Calculations on Au<sub>7</sub>In<sub>2</sub>Ga<sub>2</sub> (space group C2/m) with PET-OMAD-S (machine-learned potential) yield a volume per atom of 19.3 Å³ per atom. With SevenNet-l3i5 (machine-learned potential), we obtain for La<sub>3</sub>O (space group P6<sub>3</sub>22) a volume per atom of 27.7 Å³ per atom. With MS1, we obtain for Ti3Ta3Si4 (space group Amm2) a volume per atom of 15.3 Å³ per atom. Calculations on Ti<sub>3</sub>Ru<sub>2</sub>Cu (space group P4/mmm) (+1.6% uniaxial strain along [001]) with PET-MAD-S 1.6 (machine-learned potential) yield a volume per atom of 14.6 Å³ per atom. With BEEF-vdW, we obtain for LaCo<sub>6</sub>As<sub>2</sub> (space group P4/mmm) a volume per atom of 14.8 Å³ per atom. With r2SCAN+rVV10, we obtain for LaAu (space group P6<sub>3</sub>/mmc) a volume per atom of 29.9 Å³ per atom. With DFT (PBEsol), we obtain for Pt2PdTeSe5 (space group Cm) a volume per atom of 20.5 Å³ per atom. With DFT (PBEsol), we obtain for Ti<sub>6</sub>W<sub>5</sub>Al (space group Immm) a volume per atom of 15.6 Å³ per atom. Calculations on Rb<sub>2</sub>SnClBr<sub>5</sub> (space group I4mm) with DFT (PBEsol) yield a volume per atom of 32.6 Å³ per atom. With SOGGA, we obtain for AgZn<sub>5</sub> (space group P4/mmm) a volume per atom of 14.3 Å³ per atom. With SevenNet-l3i5 (machine-learned potential), we obtain for BeSiSb2 (space group Amm2) a volume per atom of 24.8 Å³ per atom. Calculations on Al<sub>5</sub>P<sub>3</sub>As<sub>2</sub> (space group C2) with MACE-MPA-0+D3(BJ) (machine-learned potential) yield a volume per atom of 21.1 Å³ per atom. With PET-OMAD-S (machine-learned potential), we obtain for Sr<sub>6</sub>As<sub>3</sub>P (space group Cm) a volume per atom of 31.0 Å³ per atom. Calculations on TaNb<sub>3</sub>AsP<sub>3</sub> (space group Cm) (at 20 GPa) with PET-OMat-S (machine-learned potential) yield a volume per atom of 15.1 Å³ per atom. With OFR2, we obtain for PtAg2Sn4 (space group C2/m) a volume per atom of 22.0 Å³ per atom. Calculations on TaNbC2 (space group P-6m2) (at 5 GPa) with r2SCAN meta-GGA yield a volume per atom of 11.0 Å³ per atom. With MACE-MPA-0 (machine-learned potential), we obtain for SnPbGe2 (space group Pmc21) a volume per atom of 30.2 Å³ per atom. With DFT (PBEsol), we obtain for HfNiSi<sub>3</sub> (space group Cmmm) a volume per atom of 14.6 Å³ per atom. In the lab, C12H24MnN6O2S4 (P21/c) shows a volume of 10.80 Å³/atom (200 K, diffraction). Calculations on C<sub>12</sub>H<sub>24</sub>MnN<sub>6</sub>O<sub>2</sub>S<sub>4</sub> (space group P2<sub>1</sub>/c) with r2SCAN+D3(BJ) yield a volume per atom of 10.3 Å³ per atom. With PET-OMat-S (machine-learned potential), we obtain for W<sub>3</sub>CrO<sub>12</sub> (space group Cm) a volume per atom of 14.1 Å³ per atom. Calculations on SiSn (space group Cm) with DFT (PBEsol) yield a volume per atom of 29.1 Å³ per atom. Calculations on Zr<sub>4</sub>GaPbC<sub>2</sub> (space group P-6m2) with r2SCAN meta-GGA yield a volume per atom of 17.8 Å³ per atom. With DFT (PBEsol), we obtain for Sc<sub>6</sub>TeO<sub>12</sub> (space group R-3) (at 12 GPa) a volume per atom of 10.6 Å³ per atom. Calculations on NbW<sub>4</sub>V<sub>5</sub> (space group P4/mmm) with r2SCAN meta-GGA yield a volume per atom of 14.7 Å³ per atom.